LuGa3Al2P6 in P3m1 by DD-r²SCANH -> theoretical bandgap energy 1.90 eV
TiTaZn2 in P4/mmm by HISS -> theoretical bandgap energy 0.00 eV
BaSrZnAl in R3m by HSE06 -> theoretical bandgap energy 0.00 eV
Pb3SnTe4 in R-3m by PBEsol -> lowest optical phonon frequency at Γ (imaginary shown as negative) 39.16 1/cm
CaLaAuCu in F-43m by MACE-MPA-0 (machine-learned potential) -> lowest optical phonon frequency at Γ (imaginary shown as negative) 50.84 1/cm
Rh2CdAu3Zn6 in I4mm by vdW-DF-C09 (remark: doubtful: it includes the strain energy of another functional's geometry) -> formation enthalpy -0.26 eV/atom
Pt6AuSb in Fm-3m by SCAN -> formation enthalpy -0.06 eV/atom
CsKAuBi in Ama2 by r2SCAN -> maximum zone-centre vibrational frequency of the computational cell 146.9 1/cm, mixing enthalpy with respect to Cmcm Cs2AuBi and Cmcm K2AuBi 15.58 meV/atom
TaO2F in Imma by r2SCAN -> theoretical direct band gap 3.038 eV [expt.: TaO2F (perovskite-type with empty A site, Pm-3m): band gap = 4.1 eV (powder, diffuse reflectance)]
Nb3Mo in Cmcm by PBEsol+DMFT -> largest long-lived d-shell local moment in the paramagnetic state 0.128 Bohr magnetons, instantaneous d-shell moment (maximum over sites) 1.763 Bohr magnetons, mass enhancement m*/m 1.107
La4Pt2Si5Ge in Fmm2 by PBEsol -> N(E) within ~0.4 eV of EF 0.500 states/eV per atom, Voigt–Reuss–Hill shear modulus 55.03 GPa, modulus of elasticity (Hill average) 139.5 GPa, maximum zone-centre vibrational frequency of the computational cell 403.9 1/cm, mixing enthalpy with respect to Pmm2 La2PtGe3 and Pmm2 La2PtSi3 -4.923 meV/atom, polycrystalline Poisson's ratio ν (Hill average) 0.268
CsAlSe3 in Cc by BEEF-vdW -> speed of sound (shear waves, polycrystal) 1.039 km s⁻¹, Debye temperature from elastic constants 105.2 K
Bi4SeS3Te2 in Pm by r2SCAN -> directional harmonic mean hole mass ⟨1/mh*⟩⁻¹ 0.849 m_e
CaNi3Zn2 in P6/mmm, on the lattice of CaNi3Al2 by LDA -> magnetic moment 0.00 Bohr magnetons per atom
Zn2HfO4 in C2/m by HSE06 -> theoretical bandgap energy 4.58 eV
NaIn2GaCl4 in P2/m by OFR2 -> electron effective mass 0.31 m_e